DFT results

r2SCAN meta-GGA predicts that YSc3O6 (space group Ia-3) has a formation enthalpy of -3.8 eV per atom. r2SCAN meta-GGA predicts that ilmenite lithium niobate has a formation enthalpy of -2.8 eV per atom. In the lab, LiNbO3 (hexagonal, R3c) shows a formation enthalpy of -1365.2 kJ/mol (298 K). r2SCAN meta-GGA gives FeCo2Ge3 (space group Cmmm) a formation enthalpy of 0.0 eV per atom. r2SCAN meta-GGA predicts that Ir2ZnSi (space group P4/mmm) has a formation enthalpy of -0.5 eV per atom. r2SCAN+rVV10 predicts that titanium trisulfide (TiS3) (space group P2_1/m) has a formation enthalpy of -1.2 eV per atom. r2SCAN+rVV10 gives germanium tetrafluoride (GeF4) (space group I-43m) a formation enthalpy of -2.5 eV per atom. r2SCAN meta-GGA predicts that Ba4Te2I3 (space group P-3m1) has a formation enthalpy of -2.0 eV per atom. r2SCAN meta-GGA gives CaCu6Ge2 (space group Cmcm) a formation enthalpy of -0.1 eV per atom. r2SCAN meta-GGA predicts that BaCdO2 (space group P3121) has a formation enthalpy of -2.0 eV per atom. r2SCAN meta-GGA gives Sc2Si (space group Pnma) a formation enthalpy of -0.7 eV per atom. r2SCAN meta-GGA gives Hf5Sn4 (space group P6_3/mcm) a formation enthalpy of -0.4 eV per atom. r2SCAN meta-GGA gives La3BiO6 (space group P21/m) a formation enthalpy of -3.1 eV per atom. r2SCAN meta-GGA predicts that Ca2Au2Pb (space group P4/mbm) has a formation enthalpy of -0.8 eV per atom. r2SCAN meta-GGA predicts that BaY2Si2O7F2 (space group P-1) has a formation enthalpy of -3.7 eV per atom. r2SCAN meta-GGA gives Fe3Ni12Zn (space group P4/mmm) a formation enthalpy of -0.1 eV per atom. r2SCAN meta-GGA predicts that Sr2Ti2Sb2OF2 (space group I4/mmm) has a formation enthalpy of -2.5 eV per atom. r2SCAN meta-GGA gives Ti3VC4 (space group Pm-3m) a formation enthalpy of -0.9 eV per atom. r2SCAN+rVV10 gives InAl2N3 (space group Cmc2_1) a formation enthalpy of -1.2 eV per atom. r2SCAN meta-GGA predicts that tristrontium tungstate (Sr3WO6) (space group P2_1/c) has a formation enthalpy of -3.0 eV per atom. r2SCAN+rVV10 predicts that β-K2SO4-type Cs2SeO4 (space group Pnma) has a formation enthalpy of -1.6 eV per atom. Measurements on it find a formation enthalpy of -1136 kJ/mol (orthorhombic). r2SCAN meta-GGA gives aluminum oxyfluoride (AlOF) (space group Pnma) a formation enthalpy of -3.5 eV per atom. r2SCAN meta-GGA gives Mn5Ni8Sn3 (space group Pm-3m) a formation enthalpy of -0.2 eV per atom. r2SCAN meta-GGA predicts that Co4Rh4Si (space group I4/mmm) has a formation enthalpy of -0.1 eV per atom. r2SCAN meta-GGA predicts that Zn4BeS5 (space group I-4m2) has a formation enthalpy of -1.0 eV per atom. r2SCAN meta-GGA gives Tl2ZrO3 (space group P2_1/m) a formation enthalpy of -2.2 eV per atom. r2SCAN meta-GGA gives Zr5GaSn3 (space group P6_3/mcm) a formation enthalpy of -0.7 eV per atom. r2SCAN meta-GGA gives V5Se4 (space group C2/m) a formation enthalpy of -0.9 eV per atom. r2SCAN meta-GGA predicts that TiFe6Ge6 (space group P6/mmm) has a formation enthalpy of -0.1 eV per atom. r2SCAN meta-GGA predicts that LaMoN3 (space group C2/c) has a formation enthalpy of -1.1 eV per atom. r2SCAN meta-GGA predicts that BeGeAs2 (space group I-42d) has a formation enthalpy of -0.2 eV per atom. r2SCAN+rVV10 gives Ba4Bi2O (space group I4mm) a formation enthalpy of -1.7 eV per atom. r2SCAN meta-GGA predicts that L12 Cu3Au (space group Pm-3m) has a formation enthalpy of 0.0 eV per atom. Experimentally, it has a formation enthalpy of -29 kJ/mol (320 K).